compound  symmetry  case  functional  remark  net magnetization [μB per atom]  experiment
rhombohedral BiFeO3  -  (0001) biaxial strain, ε = -1%  hybrid DFT (HSE06)  -  0.0  BiFeO3 (perovskite): saturation moment per atom = 0.01 μB (in a saturating field, 5 K, weak ferromagnetism of canted antiferromagnet, epitaxial film, SQUID magnetometry)
tetragonal MnNi5P  P4/mmm  -  HSE12  -  0.9  -
monoclinic C2MnN2SSe  Cm  -  hybrid DFT (HSE06)  not the ground state  0.7  -
cubic Ga4Mn  Im-3m  +2% (001) biaxial strain, out-of-plane dimension fixed  DFT (r2SCAN)  -  0.0  -
trigonal DyMn2O6  P-31m  -  DFT-PBEsol  not the ground state  1.2  -
cubic CCo6In2N  Fm-3m  -  PBEsol+SOC  -  0.4  -
Cu3Au-type InNi3  -  -  r2SCAN+rVV10  -  0.2  -
tetragonal Ag2MnPbTe4  I-42m  -  DFT (LDA)  -  0.5  -
NiCo5  P2/m  on the lattice of NiCu5  DFT-PBEsol  -  1.5  -
C15 TaCo2  Fd-3m  -  DFT-PBEsol  -  0.2  -
tetragonal Au4HfMn  P4/mmm  -  r2SCAN+SOC  -  0.7  -
L12 FePt3  -  (001) biaxial strain, ε = -0.8%  DFT-PBEsol  not the ground state  1.1  unstrained Fe0.25Pt0.75 (alloy, Fm-3m): saturation moment per atom = 0.94 μB (4.2 K, magnetization)
trigonal MoN4TiZr2  P3m1  -  BLYP  -  0.0  -
ZrWFe2  P4/mmm  -  r2SCAN+SOC  -  0.6  -
trigonal Ir2MnSc2Sn  P-3m1  -  v2-sregTM  -  0.7  -
orthorhombic MgMnPt2  Pmmm  +2.25% [110] uniaxial strain  DFT-PBEsol  -  0.0  -